| crystal | space group | case | method | remark | result | experimental value |
|---|---|---|---|---|---|---|
| KBa3Sr4Ir4Ta4O24 | P-43m | - | r2SCAN meta-GGA | - | cohesive energy Ec 6.16 eV atom⁻¹; N(EF) 0.335 per eV per atom | - |
| Mn3TiN4 | I4/mmm | - | r2SCAN meta-GGA | - | E_f -0.9 eV atom⁻¹ | - |
| Cs2PaO3 | Cmcm | - | r2SCAN+rVV10 | - | maximum local magnetic moment 0.37 Bohr magnetons; μ_0M_s 0.00 T; min(E_non-FM) − EFM -12 meV per magnetic atom | - |
| Ba12Zn11PdZr2S28 | Fmm2 | (111) surface | r2SCAN meta-GGA | - | surface energy per unit area 0.6 J/m2 | - |
| NbCoAl | Pnma | - | r2SCAN meta-GGA | - | bulk elastic modulus 179 GPa | - |
| MgIn2 | I4/mmm | (107) surface | r2SCAN+rVV10 | perhaps lowered by a distortion | surface energy per unit area 0.6 J/m2 | - |
| Cs4CoFe4AlGe6O24 | P-1 | - | r2SCAN+U | - | atomic volume 17 Å³/atom | - |
| Re5Pd2 | R-3m | - | r2SCAN meta-GGA | - | ρ_calc 18.43 g/cm³; cohesive energy Ec 6.56 eV atom⁻¹; N(EF) 0.861 per eV per atom | - |
| ZrAs (zirconium monoarsenide) | Cmcm | - | r2SCAN meta-GGA | - | computed band-gap energy 0.0 eV | ZrAs (P63/mmc): band gap = 0 eV (metallic, no gap) |
| BiAlWO6 | P31c | - | DD-r2SCANH with spin-orbit coupling | - | lowest direct band-to-band transition energy minus band gap in DD-r2SCANH 0.24 eV | - |
| MoMn7As4 | P4mm | - | r2SCAN meta-GGA | - | E_f -0.3 eV atom⁻¹ | - |
| InGa3Te4 | P3 | - | r2SCAN+rVV10 | - | ρ_calc 5.24 g/cm³; decomposition energy (negative if stable) 25 meV per atom; cohesive energy Ec 3.12 eV atom⁻¹ | - |